compound & symmetry & system & theory & remark & result & measured \\
\hline
ScInS3 & Cm & - & PBE & - & formation energy -1.15 eV/atom & - \\
L12 Pt$_{3}$Sn & - & - & PBE & - & formation energy -0.37 eV/atom & formation enthalpy -200 kJ/mol (give or take 0.022, at 298 K, by direct calorimetry) \\
WS$_{2}$ (tungsten(IV) sulfide) & - & two-dimensional (2D) nanosheet, +1.6% biaxial strain in its plane & GFN1-xTB (tight binding) & - & lowest optical phonon at the zone centre (negative if imaginary) 302.2 cm⁻¹ & - \\
K6ZnSe4 & P63mc & at 1.5 GPa & r2SCAN & - & hole mass (harmonic mean over directions) 1.097 m_e & - \\
Ca3GeS & Imma & - & r2SCAN & - & longest distance from Ca to its first shell of neighbours 2.921 Å & - \\
Mo2S3Te & P3m1 & +1.5% uniaxial strain along [0001], other dimensions held & LDA & - & energy relative to the unstrained cell 0.584 meV/atom; uniaxial stress, positive in tension 0.768 GPa & - \\
FeNiGe2 & Pmc21 & -0.75% biaxial strain in the (001) plane & PBE & - & lattice constant a 3.249 Å; lattice constant b 5.988 Å; lattice constant c 5.559 Å; density 7.978 g/cm³; mean distance to the nearest neighbour 2.359 Å; shortest distance from Ge to its first shell of neighbours 2.352 Å & - \\
WC-type molybdenum mononitride & P$\bar{6}$m2 & +1.5% biaxial strain in the (0001) plane & WC & - & density of states within about 0.2 eV of the Fermi level 0.544 states/eV per atom; mean Fermi velocity 6.196 10⁵ m/s & - \\
ordered WSe$_{0.5}$Te$_{1.5}$ & P3m1 & - & r2SCAN & - & theoretical band gap 0.74 eV & - \\
NbCrCN & P3m1 & - & PBE & without LO-TO splitting & highest zone-center phonon frequency 702 cm-1 & - \\
EuRu6Ga3Ge & P-6m2 & - & PBE+U & - & lattice constant a 7.129 Å; lattice constant c 4.073 Å & - \\
ordered Sn$_{0.5}$Si$_{0.25}$Ge$_{0.25}$Se$_{2}$ & - & two-dimensional (2D) nanosheet & PBE & - & lattice constant a 7.449 Å; lattice constant b 12.92 Å; mean distance to the nearest neighbour 2.568 Å; height between the outermost atoms 3.137 Å; shortest distance from Sn to its first shell of neighbours 2.707 Å; longest distance from Sn to its first shell of neighbours 2.724 Å & - \\
rutile-type zirconium oxide & - & - & rigid-ion Morse (force field) & - & elastic constant C44 119.2 GPa; Poisson's ratio (Hill average) 0.309 & ZrO2 (phase not stated): Poisson's ratio 0.31 (ceramic, sintered) \\
SiO$_{2}$ (silicon(IV) oxide) & P6$_{2}$22 & -0.75% uniaxial strain along [0001] & LDA & - & energy relative to the unstrained cell 0.208 meV/atom; uniaxial stress, positive in tension -0.625 GPa & - \\
ZrN (zirconium(III) nitride) & P6$_{3}$/mmc & -1.5% uniaxial strain along [11-20] & PBEsol & doubtful & mean Fermi velocity 4.825 10⁵ m/s & - \\
ordered CaSn$_{0.5}$Ge$_{0.5}$F$_{4}$ & P4mm & - & r²SCAN+rVV10 & - & density 4.267 g/cm³; mean distance to the nearest neighbour 2.155 Å; lattice constant a 4.118 Å; lattice constant c 9.715 Å; mean distance from the Ca site to its 4 nearest neighbours 2.334 Å & - \\
Mg2SSe & P4/mmm & +1.5% uniaxial strain along [110] & PBEsol & without LO-TO splitting & highest zone-center phonon frequency 270 cm-1 & - \\
Ga$_{3}$SbB$_{2}$N$_{6}$ & P3m1 & - & rev-vdW-DF2 & - & theoretical band gap 0.00 eV & - \\
ordered Hf$_{0.5}$Ti$_{0.5}$Si$_{2}$ & Amm2 & - & PBEsol & - & volume 15.0 Å³/atom & - \\
HfVPtTe6 & P3m1 & +1.5% biaxial strain in the (0001) plane, other dimensions held & PBE+D3(BJ) & - & mean distance to the nearest neighbour 2.770 Å; shortest distance from Pt to its first shell of neighbours 2.679 Å; longest distance from Pt to its first shell of neighbours 2.685 Å & - \\
β-trisilicon tetranitride & - & - & LDA & doubtful: it includes the strain energy of another functional's geometry & energy relative to the Fd-3m structure -68.73 meV/atom & - \\
cubic BaF2 & Fm-3m & -0.8% uniaxial strain along [111] & PBE & - & lowest optical phonon at the zone centre (negative if imaginary) 164.5 cm⁻¹; mean electronic relative permittivity 2.335 & unstrained BaF2 (Fm-3m): electronic permittivity 2.12 (295 K, infrared reflectivity) \\
LaYAl$_{2}$O$_{6}$ & I$\bar{4}$2m & -1.6% uniaxial strain along [100] & PBE & - & theoretical band gap 3.57 eV & - \\
chalcopyrite zinc tin diarsenide & - & - & PBEsol+D3(BJ) & doubtful: so small a gap may close between the k-points & theoretical band gap 0.04 eV & band gap 0.73 eV \\